{"formula": "AlIn6P7", "sg": "I-4m2", "case": "biaxial ε∥ = +4.5%, (001) plane", "xc": "LDA", "lattice constant a [Å]": 4.271, "lattice constant c [Å]": 38.20, "mass density [g/cm³]": 4.446, "mean nearest-neighbour (NN) spacing [Å]": 2.525, "minimum first-shell distance around Al [Å]": 2.427, "maximum first-shell bond length around aluminum [Å]": 2.427}
{"formula": "monoclinic BiSrO3", "case": "biaxial ε∥ = +3%, (001) plane", "xc": "r2SCAN", "lattice constant a [Å]": 6.136, "unit-cell edge length b [Å]": 6.324, "lattice constant c [Å]": 10.39, "mass density [g/cm³]": 7.075, "mean nearest-neighbour (NN) spacing [Å]": 2.247, "minimum first-shell distance around Bi [Å]": 2.116, "measured": "BiSrO3 (P21/c): a = 5.948 Å (diffraction refinement in P21/n, on the paper's own axes)"}
{"formula": "Sn3TiS7Te", "sg": "R3m", "case": "biaxial ε∥ = -0.75%, (0001) plane", "xc": "PBE", "lattice constant a [Å]": 7.626, "lattice constant c [Å]": 17.57, "mass density [g/cm³]": 4.257, "mean nearest-neighbour (NN) spacing [Å]": 2.551, "minimum first-shell distance around Te [Å]": 2.910, "maximum first-shell bond length around tellurium [Å]": 2.910}
{"formula": "tetragonal molybdenum digermanide", "case": "biaxial ε∥ = +1%, (001) plane", "xc": "PBE", "lattice constant a [Å]": 3.367, "lattice constant c [Å]": 8.247, "mass density [g/cm³]": 8.567, "mean nearest-neighbour (NN) spacing [Å]": 2.691, "minimum first-shell distance around Mo [Å]": 2.730, "maximum first-shell bond length around molybdenum [Å]": 2.788, "measured": "unstrained MoGe2 (β, I4/mmm): a = 3.313, c = 8.195 Å (X-ray diffraction); unstrained MoGe2 (β, MoSi2 type, I4/mmm): density 8.91 g/cm³ (X-ray)"}
{"formula": "AlGa5N6", "sg": "P3m1", "xc": "PBEsol", "lattice constant a [Å]": 3.172, "lattice constant c [Å]": 15.48, "mass density [g/cm³]": 5.661, "mean nearest-neighbour (NN) spacing [Å]": 1.932}
{"formula": "NiCoFe2", "sg": "P4/mmm", "case": "biaxial ε∥ = +1%, (001) plane", "xc": "PBEsol", "lattice constant a [Å]": 2.898, "lattice constant c [Å]": 5.254, "mass density [g/cm³]": 8.628, "mean nearest-neighbour (NN) spacing [Å]": 2.434, "minimum first-shell distance around Co [Å]": 2.433, "maximum first-shell bond length around cobalt [Å]": 2.898}
{"formula": "AgInAsCl", "sg": "I212121", "xc": "PBEsol", "lattice constant a [Å]": 6.124, "unit-cell edge length b [Å]": 6.552, "lattice constant c [Å]": 10.83, "mass density [g/cm³]": 5.092, "mean nearest-neighbour (NN) spacing [Å]": 2.562, "minimum first-shell distance around Cl [Å]": 2.679}
{"formula": "orthorhombic cesium lead tribromide", "xc": "r2SCAN", "lattice constant a [Å]": 9.849, "unit-cell edge length b [Å]": 4.610, "lattice constant c [Å]": 16.95, "mass density [g/cm³]": 5.004, "mean nearest-neighbour (NN) spacing [Å]": 3.117, "measured": "a = 8.244, b = 11.735, c = 8.198 Å (293 K, diffraction, on the paper's own axes), density 4.86 g/cm³ (orthorhombic)"}
{"formula": "SnSiO4", "sg": "C222_1", "case": "biaxial ε∥ = -1%, (001) plane", "xc": "PBEsol", "lattice constant a [Å]": 7.119, "unit-cell edge length b [Å]": 7.141, "lattice constant c [Å]": 7.495, "mass density [g/cm³]": 3.674, "mean nearest-neighbour (NN) spacing [Å]": 1.694, "minimum first-shell distance around O [Å]": 1.644}
{"formula": "O3-ScNaO2", "sg": "R-3m", "xc": "PBEsol", "lattice constant a [Å]": 3.151, "lattice constant c [Å]": 16.23, "mass density [g/cm³]": 3.570, "mean nearest-neighbour (NN) spacing [Å]": 2.201, "minimum first-shell distance around Sc [Å]": 2.127, "maximum first-shell bond length around scandium [Å]": 2.127, "measured": "a = 3.166, c = 16.27 Å (diffraction)"}
{"formula": "tetragonal pentatantalum trisilicide", "case": "biaxial ε∥ = +2.4%, (001) plane", "xc": "PBEsol", "lattice constant a [Å]": 6.662, "lattice constant c [Å]": 11.62, "mass density [g/cm³]": 12.74, "mean nearest-neighbour (NN) spacing [Å]": 2.585, "minimum first-shell distance around Si [Å]": 2.456, "maximum first-shell bond length around silicon [Å]": 2.904, "measured": "unstrained Ta5Si3 (T2, tetragonal, I4/mcm): a = 6.516 Å; unstrained Ta5Si3 (α, I4/mcm): density 13.1 g/cm³"}
{"formula": "Co9Fe", "sg": "P-6m2", "case": "uniaxial [1-100] strain of +4.5%", "xc": "PBE", "lattice constant a [Å]": 2.564, "lattice constant c [Å]": 20.13, "mass density [g/cm³]": 8.776, "mean nearest-neighbour (NN) spacing [Å]": 2.446, "minimum first-shell distance around Co [Å]": 2.446, "maximum first-shell bond length around cobalt [Å]": 2.573}
{"formula": "GdCo2Si2", "sg": "I4/mmm", "case": "+2.4% uniaxial strain along [001]", "xc": "PBE", "lattice constant a [Å]": 3.870, "lattice constant c [Å]": 10.04, "mass density [g/cm³]": 7.314, "mean nearest-neighbour (NN) spacing [Å]": 2.430, "minimum first-shell distance around Gd [Å]": 3.032, "maximum first-shell bond length around gadolinium [Å]": 3.170, "measured": "unstrained GdCo2Si2 (tetragonal ThCr2Si2 type, I4/mmm): a = 3.911, c = 9.803 Å (powder X-ray diffraction)"}
{"formula": "In2O2ClBr", "sg": "Pmm2", "xc": "PBE+D3(BJ)", "lattice constant a [Å]": 3.610, "unit-cell edge length b [Å]": 4.111, "lattice constant c [Å]": 8.404, "mass density [g/cm³]": 5.019, "mean nearest-neighbour (NN) spacing [Å]": 2.309, "minimum first-shell distance around In [Å]": 2.155}
{"formula": "Na3CuI4", "sg": "R-3m", "xc": "PBE", "lattice constant a [Å]": 4.428, "lattice constant c [Å]": 44.46, "mass density [g/cm³]": 4.225, "mean nearest-neighbour (NN) spacing [Å]": 3.123, "minimum first-shell distance around I [Å]": 2.972, "maximum first-shell bond length around iodine [Å]": 3.244}
{"formula": "Na2MgSn", "sg": "P63/mmc", "case": "+3% biaxial strain in the (0001) plane", "xc": "PBEsol", "lattice constant a [Å]": 5.170, "lattice constant c [Å]": 9.882, "mass density [g/cm³]": 2.744, "mean nearest-neighbour (NN) spacing [Å]": 3.120, "minimum first-shell distance around Sn [Å]": 2.985, "maximum first-shell bond length around tin [Å]": 2.985, "measured": "unstrained Na2MgSn (P63/mmc): a = 5.049, c = 10.095 Å (single crystal, single-crystal X-ray diffraction)"}
{"formula": "MgZnHf2O6", "sg": "R3", "case": "+0.5% biaxial strain in the (11-20) plane", "xc": "r2SCAN", "lattice constant a [Å]": 5.272, "lattice constant c [Å]": 14.30, "mass density [g/cm³]": 7.888, "mean nearest-neighbour (NN) spacing [Å]": 2.021, "minimum first-shell distance around O [Å]": 2.009, "maximum first-shell bond length around oxygen [Å]": 2.396}
{"formula": "SnGe4Si", "sg": "Imm2", "xc": "PBEsol", "lattice constant a [Å]": 4.088, "unit-cell edge length b [Å]": 4.104, "lattice constant c [Å]": 17.33, "mass density [g/cm³]": 4.994, "mean nearest-neighbour (NN) spacing [Å]": 2.480, "minimum first-shell distance around Si [Å]": 2.443}
{"formula": "α-tin", "case": "at a pressure of 2 GPa", "xc": "PBEsol", "lattice constant a [Å]": 6.445, "mass density [g/cm³]": 5.890, "mean nearest-neighbour (NN) spacing [Å]": 2.791, "minimum first-shell distance around Sn [Å]": 2.791, "maximum first-shell bond length around tin [Å]": 2.791, "volume strain εV [%]": -4.260, "measured": "Sn (grey tin, Fd-3m) at ambient pressure: density 5.75 g/cm³ (293 K); Sn (grey, Fd-3m) at ambient pressure: a = 6.49 Å (293 K)"}
{"formula": "HfSeTe", "sg": "P3m1", "case": "uniaxial [1-100] strain of +1.5%", "xc": "PBE+D3(BJ)", "lattice constant a [Å]": 3.833, "lattice constant c [Å]": 6.357, "mass density [g/cm³]": 7.975, "mean nearest-neighbour (NN) spacing [Å]": 2.733, "minimum first-shell distance around Te [Å]": 2.880, "maximum first-shell bond length around tellurium [Å]": 2.890}
{"formula": "Ni2CoSi6", "sg": "I4/mmm", "xc": "LDA", "lattice constant a [Å]": 3.760, "lattice constant c [Å]": 15.96, "mass density [g/cm³]": 5.077, "mean nearest-neighbour (NN) spacing [Å]": 2.290}
{"formula": "AlGaN2", "sg": "P3m1", "case": "biaxial ε∥ = +1%, (0001) plane", "xc": "PBE", "lattice constant a [Å]": 3.205, "lattice constant c [Å]": 20.44, "mass density [g/cm³]": 4.557, "mean nearest-neighbour (NN) spacing [Å]": 1.933, "minimum first-shell distance around Al [Å]": 1.909, "maximum first-shell bond length around aluminum [Å]": 1.937}
{"formula": "vanadium-gallium (V3Ga)", "sg": "P6_3/mmc", "xc": "PBE", "lattice constant a [Å]": 5.414, "lattice constant c [Å]": 4.407, "mass density [g/cm³]": 6.606, "mean nearest-neighbour (NN) spacing [Å]": 2.638, "min. NN distance for Ga [Å]": 2.708, "measured": "V3Ga (Pm-3n): density 6.64 g/cm³ (x-ray lattice parameters)"}
{"formula": "Mn4FeVO8", "sg": "C2/m", "xc": "PBE+U", "lattice constant a [Å]": 19.81, "unit-cell edge length b [Å]": 6.252, "lattice constant c [Å]": 5.486, "interaxial angle β in the conventional cell [degrees]": 99.80}
{"formula": "VMoSr2O6", "sg": "P4/mmm", "xc": "LDA", "lattice constant a [Å]": 3.858, "lattice constant c [Å]": 7.685, "mass density [g/cm³]": 6.071, "mean nearest-neighbour (NN) spacing [Å]": 2.057}
{"formula": "tetrataenite (FeNi)", "xc": "PBE", "lattice constant a [Å]": 2.515, "lattice constant c [Å]": 3.575, "mass density [g/cm³]": 8.409, "mean nearest-neighbour (NN) spacing [Å]": 2.515, "minimum first-shell distance around Ni [Å]": 2.515, "maximum first-shell bond length around nickel [Å]": 2.522, "measured": "a = 2.533, c = 3.582 Å (tetrataenite, X-ray diffraction); FeNi (tetrataenite, P4/mmm): density 8.28 g/cm³"}
{"formula": "AlVPbO4", "sg": "Cmce", "xc": "PBE+U", "lattice constant a [Å]": 12.09, "unit-cell edge length b [Å]": 10.75, "lattice constant c [Å]": 5.569}
{"formula": "Nb2TaC3", "sg": "C2/m", "case": "C2/m ordered phase, 44% dissimilar pairs", "xc": "r2SCAN", "lattice constant a [Å]": 11.98, "unit-cell edge length b [Å]": 3.108, "lattice constant c [Å]": 7.591, "mass density [g/cm³]": 9.965, "mean nearest-neighbour (NN) spacing [Å]": 2.233, "interaxial angle β in the conventional cell [degrees]": 108.1}
{"formula": "In2B3N5", "sg": "R3m", "xc": "PBEsol", "lattice constant a [Å]": 2.932, "lattice constant c [Å]": 37.65, "mass density [g/cm³]": 5.904, "mean nearest-neighbour (NN) spacing [Å]": 1.683}
{"formula": "Li", "sg": "Im-3m", "xc": "PBE", "lattice constant a [Å]": 3.430, "mass density [g/cm³]": 0.571, "mean nearest-neighbour (NN) spacing [Å]": 2.970, "measured": "a = 3.51 Å, density 0.53 g/cm³ (bcc, 293 K)"}
{"formula": "GeSiN2O", "sg": "Cc", "xc": "PBEsol", "lattice constant a [Å]": 9.145, "unit-cell edge length b [Å]": 5.649, "lattice constant c [Å]": 4.992, "mass density [g/cm³]": 3.728, "mean nearest-neighbour (NN) spacing [Å]": 1.699, "interaxial angle β in the conventional cell [degrees]": 90.73}
{"formula": "Bi2ZnTe4", "case": "sheet", "xc": "PBE", "lattice constant a [Å]": 4.347, "mean nearest-neighbour (NN) spacing [Å]": 3.004, "separation of the outermost nuclei along the surface normal [Å]": 10.82, "minimum first-shell distance around Bi [Å]": 3.057, "maximum first-shell bond length around bismuth [Å]": 3.302}